Simulation summary

A15 V3Co by PBE -> volume 12.6 Å³ per atom
calcium scandium vanadium oxide Ca2ScVO6 [P2_1/c] by r2SCAN -> volume 11.4 Å³ per atom
ZrAu2Zn intermetallic [Fm-3m] by PBE -> volume 18.2 Å³ per atom
iron tungsten nitride Fe3W7N12 [C2/m] by PBEsol -> volume 10.0 Å³ per atom
Mn10Al11Si9 [P4] by r2SCAN -> volume 12.0 Å³ per atom
yttrium boride YB3 [P4/mbm] by PBE -> volume 11.6 Å³ per atom
LaPt3O6 [Cmmm] by r2SCAN -> volume 13.0 Å³ per atom
tantalum nickel carbide Ta3Ni2C3 [I4/mmm] by r2SCAN -> volume 11.5 Å³ per atom
KGeTaO5 [Pna21] by HSEsol -> volume 15.2 Å³ per atom; vs experiment: volume = 15.31 Å³/atom (diffraction)
tantalum molybdenum boride Ta2Mo3B4 [Immm] by PBE -> volume 11.5 Å³ per atom
Rb2KYF6 [R-3] by r2SCAN -> volume 19.8 Å³ per atom
zinc beryllium fluoride Zn2BeF6 [P-31m] by r²SCAN+rVV10 -> volume 9.6 Å³ per atom
lithium tin sulfide Li2SnS3 [C2/m] by r²SCAN+rVV10 -> volume 18.0 Å³ per atom; vs experiment: Li2SnS3 (C2/c): volume = 18.06 Å³/atom (296 K, diffraction)
Al3BC [P6_3/mmc] by PBE -> volume 12.3 Å³ per atom
copper iron sulfide CuFeS2 [P-42m] by r2SCAN -> volume 19.0 Å³ per atom; vs experiment: CuFeS2 (I-42d): volume = 18.22 Å³/atom (diffraction)
thorium platinum silicide ThPt2Si [Pnma] by r2SCAN -> volume 18.9 Å³ per atom
ThMn2SiC [Cmcm] by r2SCAN -> volume 15.7 Å³ per atom
I6BrCl [P-1] by r²SCAN+D4 -> volume 41.0 Å³ per atom
MgIrSn4 intermetallic [I4/mcm] by r2SCAN -> volume 22.4 Å³ per atom
Sr2(CN2)Cl2 [C2/m] by PBE -> volume 21.7 Å³ per atom; vs experiment: volume = 20.98 Å³/atom (diffraction)
manganese iron germanide Mn3FeGe4 [R3] by PBE -> volume 13.3 Å³ per atom
calcium tungsten oxide CaWO4 [I4_1/a] by r²SCANh -> volume 12.9 Å³ per atom; vs experiment: volume = 13.02 Å³/atom (298 K, diffraction)
strontium lutetium hafnium oxide SrLu2HfO6 [R3] by r2SCAN -> volume 13.8 Å³ per atom
YHfSbO6 [P312] by r2SCAN -> volume 13.2 Å³ per atom
Li5Pd6In5 intermetallic [R-3m] by r²SCAN+rVV10 -> volume 16.0 Å³ per atom
cubic Rb2KLuF6 by r2SCAN -> volume 19.8 Å³ per atom
BaSn2 intermetallic [P-3m1] by LDA -> volume 33.2 Å³ per atom; vs experiment: volume = 34.65 Å³/atom (293 K, diffraction)
Ta2BSe2 [P-3m1] by HSE06+D3 -> volume 16.7 Å³ per atom
Sr2B2O5 [P2_1] by PBE -> volume 14.1 Å³ per atom; vs experiment: Sr2B2O5 (P21/c): volume = 13.66 Å³/atom (295 K, diffraction)
sodium vanadium oxide Na3VO4 [I-42m] by r2SCAN -> volume 14.7 Å³ per atom
nickel aluminum silicide Ni4Al5Si [P3m1] by r2SCAN -> volume 13.2 Å³ per atom
titanium cobalt beryllium boride Ti3Co3BeB2 [P-62m] by r2SCAN -> volume 10.5 Å³ per atom